First-principles data

Q: What does PBEsol give for monoclinic H8HfSr2 in C2/m, No. 12?
A: The cell volume per atom is 11.8 A^3/atom.

Task: estimate the PBEsol result for rhombohedral Be3CdHg3S7 in R3m, No. 160.
Answer: cell volume per atom 20.1 A^3/atom

Q: What does r2SCAN+SOC give for tetragonal Ga5LuNi in P4/mmm, No. 123 (+1.5% equibiaxial strain in (001))?
A: The cell volume per atom is 16.9 A^3/atom.

Q: What does HSE06 give for tetragonal AlTaTi2 in P4/mmm, No. 123?
A: The cell volume per atom is 16.9 A^3/atom.

Task: estimate the r2SCAN result for cubic CdPd2Zn in Fm-3m, No. 225.
Answer: cell volume per atom 15.5 A^3/atom

Q: What does r2SCAN give for orthorhombic CaCuO2 in Cmmm, No. 65 (uniaxial [001] strain of +0.5%)?
A: The cell volume per atom is 11.7 A^3/atom.

Q: What does HSE06 give for trigonal Cd6S2SeTe3 in P3m1, No. 156 (-2.4% equibiaxial strain in (10-10))?
A: The cell volume per atom is 30.1 A^3/atom.

Q: What does rVV10 give for triclinic C14H16N2O6 in P-1, No. 2 (at a pressure of 2 GPa)?
A: The cell volume per atom is 7.8 A^3/atom.
In experiments on C14H16N2O6 (P-1) at ambient pressure, the volume is 9.51 Å³/atom (298 K, diffraction).